Crystal  Symmetry  Case  Method  Remark  Volume [Å³ per atom]  experiment
monoclinic Ge2N8SiSn3  Pm, monoclinic  biaxial ε_∥ = -0.75%, (100) plane  r²SCAN  -  14.0  -
wurtzite CdS  P63mc  -  SevenNet-l3i5+D3(BJ) (machine-learned potential)  -  25.3  volume 25.12 Å³/atom (diffraction)
tetragonal S6SnSrTi2  P4/mmm, tetragonal  at a pressure of 2 GPa  GGA-PBEsol  -  20.3  -
trigonal N2NbV  P3m1, trigonal  at a pressure of 10 GPa  MACE-MPA-0 (machine-learned potential)  -  11.0  -
Mg2MnSe3  C2/m  +2% biaxial strain in the (100) plane  GGA-PBEsol  -  20.3  -
tetragonal HfO6Sr2Ti  P4/mmm, tetragonal  at a pressure of 6 GPa  r²SCAN  -  12.6  -
orthorhombic AuIn4  Ccce, orthorhombic  biaxial ε_∥ = +2%, (010) plane  GGA-PBEsol  -  24.3  -
orthorhombic Co2NbRu2Ta  Imm2, orthorhombic  uniaxial [010] strain of -0.5%  GGA-PBEsol  -  13.7  -
tetragonal CsF6Rb2Sc  I4/m, tetragonal  biaxial ε_∥ = +1.2%, (110) plane  PET-MAD-S 1.6+D3(BJ) (machine-learned potential)  -  20.3  -
monoclinic IrRu4  Cm, monoclinic  uniaxial [010] strain of +3%  MACE-MPA-0 (machine-learned potential)  -  14.2  -
trigonal ordered GaSe0.75S0.25  P3m1, trigonal  biaxial ε_∥ = +2%, (0001) plane  PBE+D3(BJ)  -  24.4  -
Si3Ge5  Pmm2  +1.5% biaxial strain in the (100) plane  GGA-PBEsol  -  22.3  -
monoclinic yttrium tantalate (YTaO4)  P21, monoclinic  biaxial ε_∥ = +1.6%, (001) plane  GGA-PBE  -  12.4  unstrained YTaO4 (P2/c): volume 12.22 Å³/atom (diffraction)
rhombohedral BInSb2  R3m, rhombohedral  -  PET-OMat-S (machine-learned potential)  -  26.0  -
orthorhombic AuNaO  Cmme, orthorhombic  -  PBE+D4  -  18.7  -
hexagonal NbSe4W  P-6m2, hexagonal  biaxial ε_∥ = -1.2%, (0001) plane  PBE+D3(BJ)  -  20.1  -
ThCr2Si2-type Co2PrSi2  I4/mmm, tetragonal  -  CHGNet 0.3.0 (machine-learned potential)  -  15.7  -
orthorhombic Al4Cu2IrNi  Pmm2, orthorhombic  -  SevenNet-l3i5 (machine-learned potential)  -  13.1  -
TiSSe  P-6m2  -  GFN1-xTB (tight binding)  doubtful: it relaxed to a cell whose proportions differ from the given one's by over 8%  18.0  -
HfGeSiO6  P2  -  GGA-PBEsol  -  18.0  -
perovskite rubidium manganese fluoride  -  -  PBE+U  -  16.0  -
orthorhombic BaCaO6Zr2  Amm2, orthorhombic  -  SevenNet-0 (machine-learned potential)  -  15.1  -
MgZn4O5  P63mc  -  GGA-PBEsol  -  11.9  -
monoclinic ordered Mg0.4Zn0.6O  Cm, monoclinic  biaxial ε_∥ = -1%, (001) plane  rigid-ion Morse (force field)  -  11.8  -
hexagonal C2SiTi  P63mc, hexagonal  -  PET-MAD-S 1.6 (machine-learned potential)  -  11.7  -
monoclinic ordered Ta0.2Nb0.8N  Cm, monoclinic  -  r²SCAN  -  10.9  -
orthorhombic GeSi5W3  Imm2, orthorhombic  biaxial ε_∥ = +1.6%, (001) plane  PET-MAD-S 1.6 (machine-learned potential)  -  14.0  -
orthorhombic CoPtW2  Pmm2, orthorhombic  at a pressure of 8 GPa  GGA-PBEsol  -  13.7  -
Ru4GeSi3  R3  -0.75% uniaxial strain along [0001]  r²SCAN  -  13.3  -
W2S3Se  Pmm2  +2% uniaxial strain along [001]  PBE+D3(BJ)  -  18.3  -
monoclinic C8Ta7Zr  P2/m, monoclinic  at a pressure of 2.5 GPa  r²SCAN  -  11.3  -
orthorhombic tin dioxide (SnO2)  C2221, orthorhombic  -  GGA-PBEsol  -  22.5  SnO2 (P42/mnm): volume 11.92 Å³/atom (diffraction)